First-principles data

According to r2SCAN, YMn2SnSi [I4mm] has a maximum local magnetic moment of 3.45 Bohr magnetons, a magnetization of 0.00 T, a magnitude of the spin polarization at the Fermi level of 0.00 % and a lowest energy among non-FM spin configurations, referenced to FM of -15 meV per magnetic atom.

According to r2SCAN, Mg3B2N4 [Immm] has a V/N of 10 A^3/atom.

According to r2SCAN+DMFT at 600 K with a fixed double counting, FeAs3 [Im-3] (double counting: fixed, bands: r2scan, kelvin: 600) has a relative DMFT spectral weight of the magnetic ions at the poorer gap edge (taken as 0 for no gap or a gap set by a wide band) of 0.00 %.

At the r2SCAN level, Ba3Mo2As4 [P-1] shows a V/N of 30 A^3/atom.

According to r2SCAN+rVV10, B2O2S [R-3c] has a computed electronic band gap of 4.7 eV.

According to r2SCAN, CaMnSiO5 [C2/c] has a density of 3.90 g cm⁻³ and an E_coh of 5.83 eV atom⁻¹.

At the HSE06 level, LiMg2Si4N7 [P2_1] shows a computed electronic band gap of 5.6 eV.

According to r2SCAN, CoRh3Zn4 [Im-3m] has a V/N of 13 A^3/atom.

According to r2SCAN, Cr2Cu5Ga3 [P2_1/m] has a maximum local magnetic moment of 3.31 Bohr magnetons, a magnitude of the spin polarization at the Fermi level of 0.00 % and a lowest energy among non-FM spin configurations, referenced to FM of -250 meV per magnetic atom.

According to r2SCAN+rVV10, Ca2SnS4 [Cmmm] has an elastic shear modulus of 31 GPa and an E of 76 GPa.

When HoVO4 (I41/amd) is measured, the band gap is 3.79 eV (optical absorption). According to HSE06, scheelite HoVO4 (remark: 4f levels left out) has a computed electronic band gap of 4.3 eV.

According to r2SCAN, BaGe2O4 [Cmmm] has a density of 5.14 g cm⁻³, a decomposition energy ΔE_d (compound minus competing phases) of 349 meV atom⁻¹, an E_coh of 4.86 eV atom⁻¹ and a N(E_F) of 0.10 per eV per atom.

According to r2SCAN, MnInAl2 [P42/mnm] has a density of 5.07 g cm⁻³, a decomposition energy ΔE_d (compound minus competing phases) of 194 meV atom⁻¹, an E_coh of 3.21 eV atom⁻¹ and a N(E_F) of 0.09 per eV per atom.

According to r2SCAN+rVV10, TaFe2As3 [C2/m] has a density of 9.16 g cm⁻³, a decomposition energy ΔE_d (compound minus competing phases) of 142 meV atom⁻¹, an E_coh of 4.75 eV atom⁻¹ and a N(E_F) of 0.47 per eV per atom.

At the r2SCAN level, Sr2ZnI6 [Pc] shows a V/N of 45 A^3/atom.

According to r2SCAN, Y4AgGa3 [Amm2] has a net magnetic moment μ of 0.1 μB/atom.

At the r2SCAN level, Lu2CoRu3 [R-3m] shows a maximum local magnetic moment of 1.53 Bohr magnetons, a magnetization of 0.10 T, a magnitude of the spin polarization at the Fermi level of 26 % and a lowest energy among non-FM spin configurations, referenced to FM of 30 meV per magnetic atom.

At the r2SCAN+U fit to orders level, Y2NiFeO6 [P2_1/c] shows a paramagnetic Curie temperature θ_p by total-energy mapping of magnetic orders of 349 K and a mean-field Curie temperature from energy mapping of 456 K.

According to r2SCAN+rVV10, PtTe [P6_3/mmc] has a net magnetic moment μ of 0.0 μB/atom.

According to derived from VASP (r2SCAN) and from the RPA on formation and cohesion (on r2SCAN's orbitals), chalcopyrite ZnSiAs2 [I-42d] has an abs(ΔE_f(RPA) − ΔE_f(DFT)) of 0.01 eV atom⁻¹.

At the r2SCAN+rVV10 level, Ag2MgSiTe4(102) [I-4] shows a specific surface energy of 0.5 J/m².

At the r2SCAN+U level, Fe3RhO6 [R3] shows a B_0 of 222 GPa.

At the r2SCAN level, the (011) surface of LiTa3N4 [Pnnm] shows an electron work function of 3.7 eV.

At the r2SCAN level, Cs2TiSe3 [Cmcm] shows a density of 4.31 g cm⁻³, a decomposition energy ΔE_d (compound minus competing phases) of -43 meV atom⁻¹ and an E_coh of 3.78 eV atom⁻¹.

According to r2SCAN+U, cubic Mn3B7O13I boracite has a maximum local magnetic moment of 4.21 Bohr magnetons, a magnetization of 0.00 T and a lowest energy among non-FM spin configurations, referenced to FM of -16 meV per magnetic atom.

At the r2SCAN+rVV10 level, LaGeO2(PO4) [P-1] (ISPIN = 1) shows a V/N of 11 A^3/atom.

At the HSE06 level, Ba3Ti2S6 [I4/mmm] shows a V/N of 27 A^3/atom.

According to r2SCAN, the (100) surface of LiBaLaTeS2 [Pnma] has a specific surface energy of 0.3 J/m².

According to r2SCAN, Zr2Ge [P6222] has a computed electronic band gap of 0.0 eV.

At the r2SCAN level, SrAg2Bi4 [P-3m1] shows a ΔE_f of -0.2 eV atom⁻¹.

According to r2SCAN+U, FeVO4 [P2_1] has a net magnetic moment μ of 0.0 μB/atom.

When VSi2 (P6222) is measured, the work function is 3.2 eV (298 K). At the r2SCAN level, hexagonal VSi2(11-20) shows an electron work function of 4.3 eV.